optB88-vdW gives karrooite (MgTi2O5) (space group Cmcm) (-1% biaxial strain in the (100) plane) a calculated electronic band gap of 2.8 eV. In experiments on unstrained MgTi2O5 (Cmcm), the band gap is 3.6 eV (298 K). HSE06+D3(BJ) predicts that orthorhombic ordered Rb0.5K0.5AlCl4 (space group Cmmm) has a calculated electronic band gap of 5.1 eV. optB88-vdW predicts that Fe3Co4 (space group R-3m) (+1.6% uniaxial strain along [11-20]) has a calculated electronic band gap of 0.0 eV. HSE06@PBE predicts that monoclinic ordered AlSe0.625S0.375 (space group Pm) has a calculated electronic band gap of 1.9 eV. vdW-DF2 predicts that perovskite barium metastannate (+1% [111] uniaxial strain, lateral dimensions fixed) has a calculated electronic band gap of 0.0 eV. In experiments on unstrained BaSnO3 (perovskite, Pm-3m), the band gap is 3.1 eV. GW (G₀W₀@PBE) predicts that tetragonal AlNO4 (space group I-4) has a calculated electronic band gap of 8.9 eV. AM05 predicts that hexagonal YAlO3 (space group P63/mmc) has a calculated electronic band gap of 3.7 eV. PBEsol gives NbMoWTiO8 (space group Pm) a calculated electronic band gap of 0.0 eV. HSE06@PBE gives a nanosheet of ordered Hf0.5Zr0.5PCl a calculated electronic band gap of 2.8 eV. HSEsol predicts that monoclinic YSc6InN8 (space group C2/m) has a calculated electronic band gap of 1.3 eV. LAK gives tetragonal KFe2PBr (space group I4mm) (at 2 gigapascals) a calculated electronic band gap of 0.0 eV. rev-vdW-DF2 predicts that Hf4Se3S5 (space group Cm) (Cm order with 50% unlike pairs) has a calculated electronic band gap of 0.7 eV. r2SCAN gives cubic silver metaniobate a calculated electronic band gap of 1.8 eV. When AgNbO3 (phase not stated) is measured, the band gap is 2.8 eV (approximate). PBEsol gives trigonal Ti3ReS7Te (space group P3m1) (at the lattice parameters of Mo3ReS7Te) a calculated electronic band gap of 0.0 eV. LDA predicts that B-divanadium pentoxide has a calculated electronic band gap of 1.2 eV. Measurements on V2O5 (Pmmn) find a band gap of 2.1 eV. HSE06@PBE predicts that AgAu3S2 (space group C2/m) has a calculated electronic band gap of 0.9 eV. r²SCAN+rVV10 predicts that monoclinic SnCl4 (tetrachlorostannane) (space group P2/c) ((001) biaxial strain, ε = +0.8%) has a calculated electronic band gap of 2.9 eV. PBEsol+SOC gives WVSi2 (space group Pmm2) (+3.6% biaxial strain in the (010) plane, other dimensions held) a calculated electronic band gap of 0.0 eV. HSE06@PBE gives rhombohedral ordered AgTa0.5Nb0.5O3 (space group R-3) a calculated electronic band gap of 3.4 eV. revPBE predicts that orthorhombic YZnIn (space group Imma) (-1.5% [010] uniaxial strain) has a calculated electronic band gap of 0.0 eV. PBEsol predicts that cubic titanium disulphide (space group Fd-3m) ((001) biaxial strain, ε = +0.75%) has a calculated electronic band gap of 0.0 eV. When unstrained TiS2 (C6, P-3m1) is measured, the optical gap is 0.7 eV (298 K, Ti1+xS2, x near 0). HSE06@PBE predicts that tetragonal CdIn2Se4 (cadmium indium selenide) (space group I-42m) ((001) biaxial strain, ε = -1.2%) has a calculated electronic band gap of 1.5 eV. Experimentally, unstrained CdIn2Se4 (phase not stated) has a band gap of 1.55 eV (298 K). HSE06@PBE predicts that trigonal ordered In0.5Al0.5N (space group P3m1) has a calculated electronic band gap of 2.1 eV. As measured, In0.5Al0.5N (alloy, wurtzite, P63mc) has an optical gap of 2.56 eV (film, sputtered on sapphire, degenerate n-type 10^20-10^21 cm-3, Burstein-Moss shifted). GW (G₀W₀@PBE) predicts that HfZrO4 (space group P-4m2) has a calculated electronic band gap of 5.9 eV. PBEsol predicts that monoclinic Nb2Se3 (space group P2_1/m) has a calculated electronic band gap of 0.0 eV. Measurements on it find a band gap of 0 eV (a metal, no gap). PBE+D3(BJ) predicts that wurtzite cadmium(II) selenide ((0001) biaxial strain, ε = -1.2%) has a calculated electronic band gap of 0.6 eV. Experiment gives unstrained CdSe (α, P63mc) a band gap of 1.74 eV (298 K). PBEsol gives trigonal Al3P2As (space group P3m1) (-3.6% [0001] uniaxial strain, lateral dimensions fixed) a calculated electronic band gap of 1.1 eV. LDA predicts that TiMoN (space group I41md) (-0.8% biaxial strain in the (001) plane) has a calculated electronic band gap of 0.0 eV. PBE gives orthorhombic ordered Ta0.5Nb0.5Sb (space group Imm2) ((100) biaxial strain, ε = +0.8%) a calculated electronic band gap of 0.0 eV. LDA gives beta-stannous sulfide (-2.4% [001] uniaxial strain) a calculated electronic band gap of 0.0 eV. In experiments on unstrained SnS (herzenbergite, Pnma), the band gap is 1.1 eV (indirect). HSE06@PBE gives orthorhombic ordered Sn0.25Ge0.25Si0.5O2 (space group Imm2) (+0.5% [010] uniaxial strain) a calculated electronic band gap of 4.6 eV. PBE gives monoclinic CuGaSSe (space group Cc) (at 8 gigapascals) a calculated electronic band gap of 1.0 eV. Measurements on CuGaSSe (I-42d) at ambient pressure find a band gap of 2.08 eV (experimental value quoted from Samanta).